First-principles data

Compound  Symmetry  System  lab value  Theory  Remark  Result
Zn3BeS3Se  R3m  -  -  RS-DDH  -  theoretical lowest direct bandgap 3.221 eV
In3Hg3As2PSe3  Cm  -  -  DFT (r2SCAN)  doubtful: the gap is so narrow that the bands may be crossed or inverted  theoretical lowest direct bandgap 0.048 eV
Ag3AuS2  R32  -  -  DFT (r2SCAN)  -  theoretical lowest direct bandgap 1.764 eV
Sc2SnSe4  R-3m  -  -  rVV10  -  theoretical lowest direct bandgap 1.117 eV
Cs2MgH4  I4/mmm  -  -  HISS  -  theoretical lowest direct bandgap 4.691 eV
InCdAgSe3  Cm  -  -  HSE12  -  theoretical lowest direct bandgap 1.050 eV
SnCaSc2O6  R3  -  -  HISS+SOC  -  theoretical lowest direct bandgap 6.354 eV
SiBiSe3  P-31m  on the lattice of SiBiTe3  -  LC-ωPBE  -  theoretical lowest direct bandgap 5.388 eV
CsCl-type BaTe  -  -  -  DD-RSH-CAM  -  theoretical lowest direct bandgap 1.765 eV
SrCO3  R3m  -  SrCO3 (Pnma): shear modulus 31 GPa (Brillouin scattering)  hybrid DFT (HSE06)  -  theoretical lowest direct bandgap 6.467 eV; direction-averaged hole mass m_h (harmonic mean) 1.845 m₀; modulus of rigidity (Hill average) 31.14 GPa; isotropic Young's modulus in the Voigt–Reuss–Hill (VRH) scheme 78.46 GPa; elastic stiffness coefficient c11 142.4 GPa; elastic stiffness coefficient c12 44.49 GPa
CdIn2Se4  P-42m  -  smallest direct gap 1.73 eV (α, absorption edge)  hybrid DFT (HSE06)  -  theoretical lowest direct bandgap 1.784 eV
NiTiGe  Pnma  +1% [010] uniaxial strain  -  hybrid DFT (HSE06)  doubtful: the k-points may have missed a band edge, or a crossing of bands  theoretical lowest direct bandgap 0.372 eV
Sc2CuLiSe4  I-42m  -  -  r2SCAN0  -  theoretical lowest direct bandgap 3.508 eV
AlCoVLi  F-43m  (001)-plane biaxial strain: +2.4%, cell clamped out of plane  -  WC  -  theoretical lowest direct bandgap 0.805 eV
Mo2W2S7Se  P3m1  under biaxial strain of +1.5% in the (0001) plane  -  SCAN0  -  theoretical lowest direct bandgap 2.445 eV
HfZnO3  R3c  fixed ZnGeO3 cell  -  DD-r2SCANH  -  theoretical lowest direct bandgap 7.048 eV
Al2Li2Se3Te  C2  -  -  DFT (LDA)  -  theoretical lowest direct bandgap 2.479 eV
Au2BrI  P4_2cm  -  -  B1WC  -  theoretical lowest direct bandgap 2.471 eV
Al3PAs2  P3m1  under 3 GPa  -  RS-DDH  -  theoretical lowest direct bandgap 3.111 eV
Ga4InSb5  R3m  under biaxial strain of +2.4% in the (0001) plane  -  hybrid DFT (HSE06)  -  theoretical lowest direct bandgap 0.273 eV; strain energy E_s 12.21 meV per atom; average in-plane normal stress (+ tensile, − compressive) 2.534 GPa
Hg2Be2STe3  Pmm2  -  -  evGW0@r2SCAN  -  theoretical lowest direct bandgap 1.144 eV
HBr phase III  -  under 1 GPa  -  DFT (LDA)  -  theoretical lowest direct bandgap 4.379 eV
InCdAsS  R3m  +1.5% [0001] uniaxial strain  -  r2SCAN+D4  -  theoretical lowest direct bandgap 0.432 eV
YAl2N3  Cmc21  on the lattice of InAl2N3  -  hybrid DFT (HSE06)  -  theoretical lowest direct bandgap 3.971 eV
Ge2Bi2Se5  R3m  -  -  hybrid DFT (HSE06)  -  theoretical lowest direct bandgap 0.411 eV
ZnTiO3  Cmc21  -  ZnTiO3 (R-3): band gap 3.06 eV  hybrid DFT (HSE06)  -  theoretical lowest direct bandgap 4.144 eV; direction-averaged hole mass m_h (harmonic mean) 1.665 m₀
HgCu2SiS4  Pc  -  -  CAM-B3LYP  -  theoretical lowest direct bandgap 4.779 eV
ZnMg3Ge2O8  R-3m  -  -  DFT (r2SCAN)  -  theoretical lowest direct bandgap 3.179 eV
Al4P3As  R3m  under 4 GPa  -  rMGGAC  -  theoretical lowest direct bandgap 2.909 eV
MoBiN3  Pmc2_1  fixed YMoN3 cell  -  DFT (r2SCAN)  -  theoretical lowest direct bandgap 0.990 eV
Al6N2P3As  P3m1  fixed Ga6N2P3As cell  -  HSE03  -  theoretical lowest direct bandgap 0.190 eV
ilmenite-type SnCdO3  -  -1.5% [11-20] uniaxial strain  unstrained SnCdO3 (ilmenite, R-3): band gap 3.07 eV  hybrid DFT (HSE06)  -  theoretical lowest direct bandgap 2.901 eV; strain energy E_s 1.635 meV per atom; uniaxial normal stress (compression negative) -2.648 GPa